Calculated properties

hexagonal RbBaP (P6$_{3}$/mmc, hexagonal) was studied in r²SCAN+rVV10, where its calculated smallest direct band-gap energy E$_{g}$,dir equals 1.22 eV.
Tl2TiF6 (P-3m1) was studied in HSE06 hybrid DFT, where its calculated smallest direct band-gap energy E$_{g}$,dir equals 5.23 eV.
When PbSnO3 (Fd-3m) is measured, the band gap is 2.8 eV (powder, UV-vis diffuse reflectance). Within HSE06 hybrid DFT, PbSnO3 (R3c) is found to have a calculated smallest direct band-gap energy E$_{g}$,dir of 3.61 eV.
Within HSE06 hybrid DFT, CsHgBi (Cmcm) is found to have a calculated smallest direct band-gap energy E$_{g}$,dir of 1.04 eV.
trigonal PbSb$_{2}$O$_{6}$ (P-31m, trigonal) was studied in HSE06 hybrid DFT, where its calculated smallest direct band-gap energy E$_{g}$,dir equals 3.75 eV.
orthorhombic RbCuTe (Pmma, orthorhombic) was studied in HSE06 hybrid DFT, where its calculated smallest direct band-gap energy E$_{g}$,dir equals 1.99 eV.
orthorhombic NaBeH$_{3}$ (Cmcm, orthorhombic) was studied in r2SCAN meta-GGA, where its calculated smallest direct band-gap energy E$_{g}$,dir equals 4.80 eV.
calcium ferrite-type NaScTiO$_{4}$ was studied in HSE06 hybrid DFT, where its calculated smallest direct band-gap energy E$_{g}$,dir equals 4.25 eV.